Within PBEsol, orthorhombic Al3Ti2W (Amm2) (ε_[001] = +1.2%, uniaxial) is found to have a volume per atom of 15.5 Å3/atom.
In the lab, C6H6N2O4S (Cc) at ambient pressure shows a volume of 10.65 Å³/atom (291 K, diffraction). Within PET-MAD-S 1.6+D3(BJ) (machine-learned potential), monoclinic C6H6N2O4S (Cc) (at p = 1.5 GPa) is found to have a volume per atom of 9.2 Å3/atom.
Within MACE-MPA-0 (machine-learned potential), orthorhombic CuLuCaS3 (Cmcm) is found to have a volume per atom of 20.0 Å3/atom.
Within SevenNet-l3i5 (machine-learned potential), Zr4C3 (R-3m) is found to have a volume per atom of 15.0 Å3/atom.
Ni5TlAs (P4/mmm) was studied in r²SCAN, where its volume per atom equals 13.1 Å3/atom.
Within PBEsol, tetragonal In5Ag (P4/mmm) is found to have a volume per atom of 23.7 Å3/atom.
Within PET-MAD-S 1.6 (machine-learned potential), orthorhombic Al4B3P7 (Imm2) is found to have a volume per atom of 16.4 Å3/atom.
triclinic SnHgCu2S2Se2 (P1) was studied in PBEsol, where its volume per atom equals 22.4 Å3/atom.
Within vdW-DF-C09, In2GaTe2S (P4mm) is found to have a volume per atom of 28.6 Å3/atom.
Within PBEsol, Ir3Al (I4/mcm) (at 10 GPa) is found to have a volume per atom of 13.5 Å3/atom.
Within SevenNet-0 (machine-learned potential), cubic UNaK2I6 (Fm-3m) is found to have a volume per atom of 47.4 Å3/atom.
hexagonal Ru7Rh (P-6m2) (at p = 10 GPa) was studied in SevenNet-l3i5 (machine-learned potential), where its volume per atom equals 14.6 Å3/atom.